DFT results

CdAlGaSe₄ [I4̄, #82]
functional: DFT (r2SCAN)
maximum zone-centre phonon frequency ω_max of the modelled cell: 364.1 cm-1
energy relative to the composition-weighted average of CdGa₂Se₄ and CdAl₂Se₄ in their I4̄ forms: 0.959 meV/atom

(0001) hcp Al surface [P6₃/mmc, #194], 11.7 Å thin film
functional: MS2
remark: doubtful: it includes the strain energy of another functional's geometry
surface formation energy: 0.92 J/m2
observed: Al (fcc, Fm-3m): mean surface energy 1.14 J/m²

(010) La₂HgPbSi₂ surface [Imm2, #44], 6.8 Å thin film
functional: DFT (PBEsol)
surface formation energy: 0.84 J/m2

defect chalcopyrite CdGa2Se4 [I-4], neutral Cd vacancy, under +3% of biaxial strain in the (001) plane, 35-atom cell
functional: DFT (PBEsol)
average outward displacement of the defect's nearest neighbors: -0.255 Å
maximum host-atom displacement Δr_max: 0.306 Å

(001) CsI₃ surface [Pnma, #62], 10.5 Å thin film
functional: PW91
theoretical energy gap: 1.81 eV
observed: bulk CsI3 (Pnma): band gap 1.79 eV (single crystal)

orthorhombic MoB
functional: WC
electronic DOS in a window of about ±0.2 eV centered on the Fermi energy: 0.456 states/eV per atom
avg. Fermi velocity vF: 5.748 10⁵ m/s

Sc2PdPtSb2 [P-4m2]
functional: DFT (r2SCAN)
incompressibility: 116 GPa

(110) zinc-blende AlAs surface, 14.2 Å thin film
functional: SCAN
ionization energy: 5.59 eV
observed: AlAs (F-43m): ionisation energy 6 eV

GeBiSbTe₄ [R3m, #160]
functional: PET-OMat-S (machine-learned potential)
remark: doubtful: it includes the strain energy of another functional's geometry
formation energy from the elements: -0.14 eV per atom

(110) B2 NiAl surface [Pm3̄m, #221], 12.3 Å thin film
functional: DFT (PBEsol)
electronic DOS in a window of about ±0.2 eV centered on the Fermi energy: 0.492 states/eV per atom

SnTe₂ [I4₁/amd, #141], neutral Te-site vacancy (V_Te), 24-site supercell
functional: r2SCAN+rVV10
electronic DOS in a window of about ±0.4 eV centered on the Fermi energy: 0.472 states/eV per atom

(112̄0) Li₂ClBr surface [P3m1, #156], 4.0 Å thin film
functional: DFT (PBEsol)
film thickness (nucleus to nucleus): 2.401 Å

(0001) hcp Cu surface [P6₃/mmc, #194], 12.6 Å thin film
functional: EAM (force field)
surface formation energy: 1.22 J/m2
observed: Cu (Fm-3m): mean surface energy 1.72 J/m² (solid at melting point)

NaLiAl2S4 [P3m1]
functional: DFT (PBE)
unit-cell edge length a: 3.844 Å
lattice constant c: 13.79 Å
density: 1.996 g/cc
average nearest-neighbor distance ⟨dNN⟩: 2.281 Å
shortest nearest-neighbor distance: 2.115 Å

diamond-cubic Ge
functional: DFT (LDA)
theoretical energy gap: 0.29 eV

(100) WMo surface [Cmmm, #65], 9.4 Å thin film
functional: DFT (PBEsol)
theoretical energy gap: 0.00 eV

Y₂BiO₂ [I4/mmm, #139], neutral Y-site vacancy (V_Y), 25-site supercell, all Δμ = 0 relative to the elemental phases
functional: DFT (PBE)
defect formation enthalpy ΔHf: 6.79 eV

PtS₂ [P3̄m1, #164], sheet, 2 layers thick
functional: PET-OMat-S+D3(BJ) (machine-learned potential)
cleaving energy: 0.63 J/m2

wurtzite H₄NF, neutral F-site vacancy (V_F), 36-site supercell, all Δμ = 0 relative to the elemental phases
functional: DFT (r2SCAN)
defect formation enthalpy ΔHf: 6.09 eV

SiC [Cmc2₁, #36], -1% biaxial strain in the (101̄0) plane
functional: DFT (PBE)
theoretical widest DOS gap near the Fermi level EF: 2.178 eV
theoretical electronic gap between occupied and empty levels: 2.178 eV
observed: unstrained SiC (6H): band gap 3.03 eV (indirect; same value listed for 0 K and room temperature)

(101) CuO surface [P4₂/mmc, #131], 5.0 Å thin film
functional: DFT (r2SCAN)
electronic DOS in a window of about ±0.2 eV centered on the Fermi energy: 0.580 states/eV per atom

(110) CoNiCu surface [Imm2, #44], 10.1 Å thin film
functional: optB88-vdW
surface formation energy: 2.15 J/m2

HfTaC₂ [R3̄m, #166], substitutional N impurity at the C site (N_C), 25% N substitution
functional: DFT (LDA)
unit-cell edge length a: 3.161 Å
lattice constant c: 15.53 Å
mean dopant-site bond length (CN = 6): 2.243 Å
relative change in mean atomic volume: -1.330 %

L12 TaCo3 [Pm-3m], (111) surface, 8.3 Å film
functional: DFT (LDA)
electronic DOS in a window of about ±0.2 eV centered on the Fermi energy: 1.632 states/eV per atom

(0001) Pt₂Rh surface [P3̄m1, #164], 13.6 Å thin film
functional: DFT (PBEsol)
remark: doubtful: it includes the strain energy of another functional's geometry
surface formation energy: 1.78 J/m2

TaWN2 [Imm2], (100) surface, 4.4 Å film
functional: DFT (PBEsol)
work function Φ: 4.29 eV

NaLiNb₂O₆ [R3, #146], substitutional F impurity at the O site (F_O) (4-fold site), 1 in every 24 substituted
functional: r2SCAN+D3(BJ)
substitution energy: 0.09 eV

calcite-type InBO3 [R-3c], Si substituting for B, 1 in 8
functional: DFT (PBE)
theoretical widest DOS gap near the Fermi level EF: 2.147 eV
theoretical electronic gap between occupied and empty levels: 0.000 eV
observed: undoped InBO3 (calcite type, R-3c): band gap 5.3 eV (powder)

Ge₈S₂Se₃Te₃ [Pm, #6], substitutional Bi impurity at the Ge site (Bi_Ge) (site 4 of 8), 12.5% Bi substitution
functional: rVV10
unit-cell edge length a: 9.010 Å
cell length b: 4.033 Å
lattice constant c: 11.86 Å
mean dopant-site bond length (CN = 3): 3.081 Å
relative change in mean atomic volume: 1.850 %

InGaSe₂ [R3m, #160]
functional: PBEsol+D3
theoretical widest DOS gap near the Fermi level EF: 0.356 eV
theoretical electronic gap between occupied and empty levels: 0.356 eV

NbS₂, neutral S-site vacancy (V_S) in a sheet, 36-site supercell
functional: DFT (PBE)
height difference Δz between the highest and lowest atoms: 3.365 Å
average outward displacement of the defect's nearest neighbors: 0.446 Å
maximum host-atom displacement Δr_max: 0.461 Å

AgCrSeTe [Cm, #8]
functional: HSEsol
net spin moment: 0.75 μB/atom